Calculated properties

| formula | symmetry | theory | result | experimental value |
|---|---|---|---|---|
| L12 MgAg3 | Pm-3m, cubic | r²SCAN | average volume per atom 17.5 Å³ per atom | volume = 17.34 Å³/atom (diffraction) |
| LiMoF4 | Cmmm, orthorhombic | a learned potential, Reuss's bound at 300 K, on a structure that the potential relaxed and DFT didn't | Reuss-averaged bulk modulus BR at room temperature (ML potential) 52 GPa | - |
| CaY2Te2Br4 | C2/m, monoclinic | r²SCAN+rVV10 | magnetization M 0.00 μB per atom | - |
| Li3NbOCl5 | Cmmm, orthorhombic | r²SCAN+rVV10 | ρ 2.77 g/cm3; energy above the convex hull of competing phases 41 meV atom⁻¹; atomisation energy per atom 4.19 eV per atom | - |
| Zn2As3Br | Cc, monoclinic | HSE06 | calculated direct gap Eg^dir 2.41 eV; ρ 4.77 g/cm3; energy above the convex hull of competing phases 93 meV atom⁻¹ | - |
| BaPtAl2 | Cmcm, orthorhombic | r²SCAN | magnetization M 0.00 μB per atom | - |
| Cu4SI2 | P21 | r²SCAN+D4 | smallest energy separation to the next band among states near the valence band maximum 0.00 eV; minimum eigenvalue of the hole effective-mass tensor 0.97 m_e; highest hole effective mass in any crystal direction 4.79 m_e; separation ΔE between the top valence band and the next lower band at the hole band edge 0.09 eV; average in-plane electron effective mass 0.34 m_e | - |
| ZnIn2SnN4 | I-42m, tetragonal | r²SCAN | magnetization M 0.00 μB per atom | - |
| TlBiSe2 | R-3m | HSE06 | calculated energy band gap 0.60 eV | - |
| Li4CaBi2 | R-3m, rhombohedral | r²SCAN | E_f -0.77 eV per atom | - |
| RbHgCl2 | Cmmm, orthorhombic | r²SCAN+rVV10 | average volume per atom 36.9 Å³ per atom | - |
| YAu2Si2 | I4/mmm, tetragonal | PBE | E_f -0.57 eV per atom | - |